With RS-DDH, we obtain for K₂OsO₂Br₂Cl₂ [Fmmm] a calculated band gap of 4.74 eV.
Calculations on BeZn₂PbTe₄ [P4̄2m] with DFT-HSE06 yield a calculated smallest direct gap of 1.665 eV.
With MACE-MPA-0 (machine-learned potential), we obtain for Y₂SeH₄ [R3̄m] a lowest optical phonon at the zone centre (negative if imaginary) of 102.6 cm⁻¹.
With DFT-r2SCAN, we obtain for ZrNbAl₆ [Cmmm] an electron-phonon coupling constant λ of 0.158 and an electrons' mean free path at 300 K of 17.04 nm.
With HSE06+BSE, we obtain for H₆O₂ICl [R3m] (biaxial ε_∥ = -3%, (0001) plane) a binding energy of the lowest direct exciton of 0.745 eV, an energy of the lowest bright exciton of 4.810 eV and a refractive index at 589 nm with excitons of 1.800.
Calculations on Zr₂CO [R3m] (lattice fixed to that of Ti₂CO) with DFT-PBEsol yield a resistivity at 300 K of 10.9 μΩ cm.
With HISS, we obtain for Ca₄ZnO₅ [I4] (shear strain of +1.8% between the [001] and [110] directions) a calculated band gap of 5.86 eV.
Calculations on Rb₂V₂Br₅Cl [Amm2] with PBEsol+SOC (remark: not the ground state) yield a net moment of 0.60 μB per atom.
Calculations on SnC₅Si₂ [I4̄] with r2SCAN+SOC yield a hole mass (harmonic mean over directions) of 0.443 m_e.
With DFT-r2SCAN, we obtain for In4Sb3P [Cm] (-1% uniaxial strain along [001]) a longest distance from Sb to its first shell of neighbours of 2.849 Å and a mean transverse strain of 0.289 %.
Calculations on InGa₅P₆ [Pmm2] with DFT-HSE06 yield a calculated band gap of 2.19 eV.
Calculations on AlInO₂ [I4mm] ([110] axis strained by +2%, remaining dimensions unchanged) with r2SCAN+D4 (remark: without LO-TO splitting) yield a top optical phonon of 629 cm⁻¹.
Calculations on MgY₂Rh [P4/mmm] with HISS yield a calculated band gap of 0.00 eV.
With DFT-HSE06, we obtain for HgZn₃Te₃S [Cm] an energy of formation of -0.54 eV per atom.
With DFT (LDA), we obtain for MoCo4 [I4/m] a net moment of 0.63 μB per atom.
With PET-OMat-S (machine-learned potential), we obtain for NbV₃Ni₈ [Immm] a bulk modulus of 196 GPa.
Calculations on SnCd2Hg2Se5 [I-4m2] with r2SCAN+SOC yield an energy of formation of -0.42 eV per atom.
With DFT (LDA), we obtain for Mg₃TeS₂ [Cmc2₁] (remark: doubtful) a hole mass (harmonic mean over directions) of 0.730 m_e.
Calculations on MgMnCo₂ [P4/mmm] (biaxial ε_∥ = -1.5%, (001) plane) with PBEsol+DMFT yield a calculated band gap of 0.00 eV.
Calculations on Ti₃NiPd₂Ge₃ [Amm2] (uniaxial strain ∥ [100]: +4.5%) with DFT-HSE06 yield a density of states within about 0.2 eV of the Fermi level of 0.317 states/eV per atom, an energy relative to the unstrained cell of 13.23 meV/atom and a uniaxial stress, positive in tension of 6.741 GPa.
Calculations on La₄CuIn₃ [Pmm2] (uniaxial strain ∥ [010]: -1%) with DFT-r2SCAN yield a volume of 31.0 Å³ per atom.
With DFT (LDA), we obtain for BaTeWO₆ [P3] (remark: doubtful: it includes the strain energy of another functional's geometry) an energy of formation of -2.37 eV per atom.
With DFT-r2SCAN, we obtain for FeAu2Rh [I-4m2] (at 4 GPa) (remark: without LO-TO splitting) a top optical phonon of 193 cm⁻¹.
Calculations on SrSc₂HfO₆ [R3] with HISS yield an elastic constant C33 of 229.2 GPa, an elastic constant C44 of 72.83 GPa, a Poisson's ratio (Hill average) of 0.293, a longitudinal speed of sound in a polycrystal of 6.749 km/s, a transverse speed of sound in a polycrystal of 3.654 km/s and an elastic Debye temperature of 519.4 K.
With mBJ, we obtain for antifluorite Na₂Se a calculated band gap of 4.26 eV.
Calculations on HfInSeS [R3m] with DFT (LDA) yield a density of states within about 0.2 eV of the Fermi level of 0.426 states/eV per atom and a mean Fermi velocity of 4.953 10⁵ m/s.
Calculations on Cu₃AsSe₃S [R3m] (at 4 GPa) with DFT-HSE06 yield a volume of 19.7 Å³ per atom.
Calculations on L10 MnPt with DFT (LDA) yield a volume of 13.3 Å³ per atom. When it is measured, the volume is 14.66 Å³/atom (diffraction).
With MS2, we obtain for SnSi7 [I-42m] a calculated band gap of 0.89 eV.
Calculations on BaMgB2O5 [C2] with PBEsol+D3(BJ) (remark: doubtful: it includes the strain energy of another functional's geometry) yield an energy of formation of -2.76 eV per atom.
Calculations on Ag2Al2Se2TeS [P1] (at 2 GPa) with DFT-r2SCAN yield a volume of 24.1 Å³ per atom.
With SevenNet-l3i5 (machine-learned potential), we obtain for Pd₆In₃Ti₂Ga [Cmmm] (remark: without LO-TO splitting) a top optical phonon of 213 cm⁻¹.